Calculated properties

fcc Ca (Fm-3m) by GGA-PBEsol => volume per atom 40.6 A^3/atom; vs expt.: volume 43.63 Å³/atom (299 K, diffraction)
VW (Pm-3m) by GGA-PBEsol => volume per atom 14.2 A^3/atom
rock-salt gallium telluride (Fm-3m) by r²SCAN => volume per atom 25.2 A^3/atom; vs expt.: GaTe (C2/m): volume 29.94 Å³/atom (diffraction)
rock-salt TaC (Fm-3m) by r²SCAN => volume per atom 11.1 A^3/atom; vs expt.: volume 11.04 Å³/atom (diffraction)
α-cristobalite SiO2 (P41212) by GGA-PBEsol (remark: doubtful) => volume per atom 15.0 A^3/atom; vs expt.: volume 14.11 Å³/atom (10 K, diffraction)
ordered In0.75Ga0.25N (P-4m2) by GGA-PBEsol => volume per atom 14.4 A^3/atom
Mg3Sb2 (P-3m1), at 1 GPa by PET-OMAD-S (machine-learned potential) => volume per atom 25.2 A^3/atom; vs expt.: Mg3Sb2 (P-3m1) at ambient pressure: volume 26.18 Å³/atom (diffraction)
L21 TiNi2Ga by GGA-PBEsol => volume per atom 12.3 A^3/atom; vs expt.: volume 12.71 Å³/atom (diffraction)
ordered Cs0.5Na0.5I (P4/mmm) by LDA => volume per atom 44.3 A^3/atom
2H-silicon carbide, -2.4% uniaxial deformation along [0001] by PET-MAD-S 1.6 (machine-learned potential) => volume per atom 10.2 A^3/atom; vs expt.: unstrained SiC (P63mc): volume 10.34 Å³/atom (diffraction)
Ta3AlC (Pm-3m) by LAK => volume per atom 16.0 A^3/atom
zinc-blende aluminum arsenide (F-43m), biaxially strained by -1.6% in the (110) plane by r²SCAN => volume per atom 22.4 A^3/atom; vs expt.: unstrained AlAs (F-43m): volume 22.67 Å³/atom (diffraction)
KTaO3 (Pm-3m) by rev-vdW-DF2 => volume per atom 12.7 A^3/atom; vs expt.: volume 12.69 Å³/atom (298 K, diffraction)
A15-type V3Ge by GGA-PBEsol => volume per atom 13.0 A^3/atom; vs expt.: volume 13.65 Å³/atom (diffraction)
hcp cadmium (P6_3/mmc), pressurized to 3 GPa by r²SCAN => volume per atom 20.9 A^3/atom; vs expt.: Cd (P63/mmc) at ambient pressure: volume 21.59 Å³/atom (diffraction)
zinc silicon nitride (R-3m), -3% uniaxial deformation along [1-100] by GGA-PBEsol => volume per atom 8.4 A^3/atom
zinc-blende GaP (F-43m) by SCAN => volume per atom 20.2 A^3/atom; vs expt.: volume 20.24 Å³/atom (diffraction)
Au2AgSn (P-6m2) by MACE-MPA-0 (machine-learned potential) => volume per atom 22.7 A^3/atom
B2 MgAg (Pm-3m) by GGA-PBEsol => volume per atom 17.7 A^3/atom; vs expt.: volume 18.16 Å³/atom (diffraction)
cristobalite-like boron phosphate, biaxially strained by +0.5% in the (110) plane by MACE-MPA-0 (machine-learned potential) => volume per atom 11.2 A^3/atom; vs expt.: unstrained BPO4 (I-4): volume 10.38 Å³/atom (diffraction)
zinc-blende boron phosphide by PET-OMat-S (machine-learned potential) => volume per atom 11.7 A^3/atom; vs expt.: volume 11.68 Å³/atom (diffraction)
carbon (R-3m), biaxially strained by -1% in the (0001) plane by r2SCAN+rVV10 => volume per atom 8.8 A^3/atom; vs expt.: unstrained C (Fd-3m): volume 5.67 Å³/atom (293 K, diffraction)
cesium auride (Pm-3m), pressurized to 4.5 GPa by GGA-PBEsol => volume per atom 29.8 A^3/atom; vs expt.: CsAu (Pm-3m) at ambient pressure: volume 38.71 Å³/atom (diffraction)
TaTiC (P3m1) by BLYP+SOC => volume per atom 14.0 A^3/atom